Calculated properties

## CuAg3Si2Se6 (space group P1), at 2 GPa
DFT (PBEsol) results
volume per atom: 21.8 Å³/atom

## CoTi2Cu2 (space group P-3m1)
EAM (force field) results
volume per atom: 14.4 Å³/atom

## orthorhombic Ag2Cu3Sn (space group Amm2)
DFT (PBEsol) results
volume per atom: 14.9 Å³/atom

## monoclinic C6Ca3Mg (space group Pm)
DFT (PBEsol) results
volume per atom: 15.4 Å³/atom

## CrB-type ScSi (space group Cmcm), at 4 GPa
r2SCAN meta-GGA results
volume per atom: 17.5 Å³/atom

## CsLiCdSe2 (space group P2/c)
DFT (PBEsol) results
remark: doubtful: it relaxed to a cell whose proportions differ from the given one's by over 8%
volume per atom: 27.7 Å³/atom

## Zr2OsCo (space group R-3m)
DFT (PBEsol) results
remark: not the ground state
volume per atom: 16.5 Å³/atom

## rhombohedral CuO3Sn (space group R-3)
r2SCAN meta-GGA results
volume per atom: 11.3 Å³/atom

## tetragonal GaNi5P (space group P4/mmm)
PET-OMAD-S (machine-learned potential) results
volume per atom: 11.2 Å³/atom

## rhombohedral Hg3MgS4 (space group R3m), +2.4% biaxial strain parallel to (0001)
AM05 results
volume per atom: 25.7 Å³/atom

## rhombohedral Hg3STe3Zn (space group R3m)
DFT-LDA results
volume per atom: 28.9 Å³/atom

## cubic MnTiV2 (space group Fm-3m)
MS0 results
remark: doubtful: a missing or small moment may come from starting with too little spin, or none
volume per atom: 13.0 Å³/atom

## cubic Ca3O4Pb (space group Pm-3m)
WC results
volume per atom: 14.7 Å³/atom

## trigonal ReS4Sn (space group P3m1)
optB86b-vdW results
volume per atom: 20.3 Å³/atom

## tetragonal GeLi2S4Zn (space group I-42m)
r2SCAN meta-GGA results
volume per atom: 19.7 Å³/atom
experiment: GeLi2S4Zn (Pc): volume = 19.84 Å³/atom (296 K, diffraction)

## rhombohedral NiPt3S8 (space group R-3m), +2.4% biaxial strain parallel to (10-10)
HSE06+D3 results
volume per atom: 19.9 Å³/atom

## hexagonal GeSi (space group P-6m2), +1.5% biaxial strain parallel to (10-10)
PET-MAD-S 1.6 (machine-learned potential) results
volume per atom: 21.9 Å³/atom

## Cs2AgBiBr6 (space group Fm-3m), +1.2% biaxial strain in the (001) plane
PET-OMat-S (machine-learned potential) results
volume per atom: 38.3 Å³/atom

## orthorhombic AsMnORh (space group Pmmn), parallel spin alignment
GAM results
volume per atom: 19.1 Å³/atom

## rhombohedral Ir3Te4 (space group R-3m), +0.8% biaxial strain parallel to (11-20)
PET-OMat-S (machine-learned potential) results
volume per atom: 24.2 Å³/atom

## tetragonal Bi2NiO6 (space group P42/mnm), spins antiparallel between neighbouring (001) planes
DFT (PBEsol) results
volume per atom: 12.6 Å³/atom

## C2N2Te (space group Cmce), at 3 GPa
rVV10 results
volume per atom: 18.5 Å³/atom

## orthorhombic Co3MoRu4 (space group Cmm2), under 1.5 GPa pressure
DFT (PBEsol) results
volume per atom: 12.3 Å³/atom

## tetragonal GeHf2O8Si (space group P-4m2), +1% biaxial strain parallel to (001)
PET-MAD-S 1.6+D3(BJ) (machine-learned potential) results
volume per atom: 11.8 Å³/atom

## trigonal SSe3W2 (space group P3m1)
rev-vdW-DF2 results
volume per atom: 19.9 Å³/atom

## orthorhombic AgBr3Fr4 (space group Cmmm)
HSE06 hybrid DFT results
volume per atom: 54.5 Å³/atom

## monoclinic C2Nb2Ta (space group C2/c)
HSE06 hybrid DFT results
volume per atom: 12.9 Å³/atom

## TaRu (space group P4/mmm), -1% biaxial strain in the (100) plane
TM results
volume per atom: 15.5 Å³/atom
experiment: unstrained TaRu (P4/mmm): volume = 15.96 Å³/atom (diffraction)

## Zn4TeSSe2 (space group Cm), +1.2% uniaxial strain along [010]
Stillinger-Weber (force field) results
volume per atom: 23.7 Å³/atom

## rhombohedral GaInSSe (space group R3m), -0.8% biaxial strain parallel to (0001)
r²SCAN+D3(BJ) results
volume per atom: 25.1 Å³/atom

## tetragonal Hf8PdRu3 (space group P4/mmm)
HSE06 hybrid DFT results
volume per atom: 18.8 Å³/atom

## orthorhombic AgMgSe4Zn2 (space group Ama2)
r²SCAN+SOC results
volume per atom: 24.4 Å³/atom